Be3N2 (P63/mmc): calculated and measured properties

### Density
| source | value | notes |
|---|---|---|
| HSE06 | 2.72 g/cm³ | calculated |
| r2SCANh | 2.71 g/cm³ | calculated |
| PBE | 2.66 g/cm³ | calculated |
| rev-vdW-DF2 | 2.67 g/cm³ | calculated |
| r2SCAN+rVV10 | 2.71 g/cm³ | calculated |
| r2SCAN | 2.7 g/cm³ | calculated |
| experiment | 2.71 g/cm³ | β, hexagonal, theoretical (X-ray) density |

### Lattice constant a
| source | value | notes |
|---|---|---|
| r2SCAN | 2.836 Å | calculated |
| HSE06 | 2.828 Å | calculated |
| experiment | 2.841 Å | diffraction |

### Formation energy
| source | value | notes |
|---|---|---|
| PBEsol | -1.125 eV/atom | calculated |
| r2SCAN+D3(BJ)-ATM | -1.215 eV/atom | calculated |
| r2SCAN | -1.188 eV/atom | calculated |
| r2SCANh | -1.203 eV/atom | calculated |
| PBE | -1.024 eV/atom | calculated |
| PET-OMat-S (machine-learned potential) | -1.103 eV/atom | calculated |
| rev-vdW-DF2 | -1.18 eV/atom | calculated |
| MACE-MPA-0 (machine-learned potential) | -1.089 eV/atom | calculated |
| PBEsol+D3(BJ) | -1.127 eV/atom | calculated |
| r2SCAN+rVV10 | -1.229 eV/atom | calculated |
| HSE06 | -1.122 eV/atom | calculated |
| the RPA on formation and cohesion (on r2SCAN's orbitals) | -1.19 eV/atom | calculated |
| experiment | -571.1 kJ/mol, or -1.184 eV/atom | formation enthalpy, hexagonal, 298.15 K |

### Lattice constant c
| source | value | notes |
|---|---|---|
| HSE06 | 9.698 Å | calculated |
| r2SCAN | 9.728 Å | calculated |
| experiment | 9.693 Å | hexagonal high-temperature form |